## ZnSiN2 in P3m1, at 4.5 GPa
LDA results
theoretical E_g (direct): 1.125 eV

## ordered Cd0.5Zn0.5Te in P-4m2
HSE06@PBE results
theoretical E_g (direct): 1.454 eV

## SnPt2S6 in P-3m1, +2% biaxial strain in the (0001) plane
PBE results
theoretical E_g (direct): 0.999 eV

## NaLaHf2O6 in I-42m, +1% strain applied along the [001] axis
PBE results
theoretical E_g (direct): 4.190 eV

## PbTiO3 in R3m
rev-vdW-DF2 results
theoretical E_g (direct): 2.243 eV

## Zn4S3Se in P3m1
HSE06@PBE results
theoretical E_g (direct): 2.734 eV

## Na2Be3S4 in P-6m2
GW (G0W0@PBEsol) results
theoretical E_g (direct): 4.073 eV

## Li4PCl in R-3m, (0001) plane strained biaxially by -3%
HSE06@PBE results
theoretical E_g (direct): 1.416 eV

## MgCdZnO3 in P3m1, (0001) plane strained biaxially by -1%
HSE06@PBE results
theoretical E_g (direct): 2.741 eV

## tetragonal SrTiO3 in I4/mcm, (001) plane strained biaxially by -1.2%
mBJ results
theoretical E_g (direct): 2.940 eV
experimental value: unstrained SrTiO3 (perovskite, I4/mcm): band gap = 3.26 eV (single crystal, 3 K, optical absorption)

## cubic diamond (C), (111) plane strained biaxially by -0.5%
r2SCAN+D3(BJ) results
theoretical E_g (direct): 5.772 eV
experimental value: unstrained C (diamond, Fd-3m): smallest direct gap = 7.02 eV (single crystal, 295 K, reflectance)

## zinc-blende GaAs in F-43m, +1% biaxial strain in the (001) plane
r2SCAN0 results
theoretical E_g (direct): 1.635 eV
experimental value: unstrained GaAs (F-43m): band gap = 1.42 eV (300 K, bulk)

## ordered In0.375Ga0.625N in Pm, biaxially strained by +1.5% in the (001) plane, cell otherwise fixed
HSE06@PBE results
theoretical E_g (direct): 1.736 eV

## Sn3SiO8 in R-3, +3% biaxial strain in the (10-10) plane
HSE06@PBE results
theoretical E_g (direct): 1.898 eV

## ordered Hf0.5Zr0.5S2 in P-3m1, -1.6% strain applied along the [1-100] axis
HSE06@PBE results
theoretical E_g (direct): 2.543 eV

## Hf2Si2SO7 in Cm
PBE0@PBE results
theoretical E_g (direct): 5.973 eV

## ordered ZnZr0.5Ti0.5O3 in C2/m, (001) plane strained biaxially by +2%
PBEsol results
theoretical E_g (direct): 2.663 eV

## ordered ZrS0.25Se1.75, sheet
HSE06 results
theoretical E_g (direct): 1.272 eV

## Na6SbBi in P-6m2, -0.5% uniaxial strain along [1-100]
HSE06 results
theoretical E_g (direct): 0.468 eV

## demicheleite-(Cl) (BiSCl) in Pnma
r2SCAN+D3(BJ) results
theoretical E_g (direct): 2.259 eV
experimental value: band gap = 1.89 eV (SbSI type)

## ZrPbSi2O8 in Pmmm, at 7.5 gigapascals
PBE results
theoretical E_g (direct): 0.486 eV

## HfF4 in P2/c
rev-vdW-DF2 results
theoretical E_g (direct): 6.474 eV

## MnF2 in P42/mnm, keeping the NiF2 lattice
PBE results
theoretical E_g (direct): 2.079 eV
experimental value: unstrained MnF2 (rutile, P42/mnm): band gap = 9.0 eV

## SnGeSeTe, sheet, +1.6% uniaxial strain along a shortest lattice vector
rSCAN results
theoretical E_g (direct): 0.843 eV

## SrCN2 in R-3m, keeping the CaCN2 lattice
GLLB-SC results
theoretical E_g (direct): 7.057 eV

## MgCdZn4O6 in P3m1, +0.5% uniaxial strain along [1-100]
PBEsol results
theoretical E_g (direct): 0.293 eV

## MgPbO2, sheet
HSE06@PBE results
theoretical E_g (direct): 3.155 eV

## ordered MoS0.5Se1.5, sheet, uniaxial strain of +1% parallel to the shortest primitive vector
HSE06 results
theoretical E_g (direct): 1.958 eV

## ordered AlTe0.25Se0.25S0.5 in P3m1, -1.5% strain applied along the [1-100] axis
LDA results
remark: doubtful: the gap is so narrow that the bands may be crossed or inverted
theoretical E_g (direct): 0.891 eV

## wurtzite GaP, (10-10) plane strained biaxially by +1.6%
PBE0@PBE results
theoretical E_g (direct): 2.656 eV
experimental value: GaP (P63mc): band gap = 2.19 eV (nanostructure, film, 10 K, photoluminescence excitation)

## 3C-SiC in F-43m
HSE06 results
theoretical E_g (direct): 5.721 eV
experimental value: smallest direct gap = 6.0 eV (cubic, 300 K)

## Cd2ZnTe3 in Cm, +1% strain applied along the [001] axis
BLYP+D3 results
theoretical E_g (direct): 0.558 eV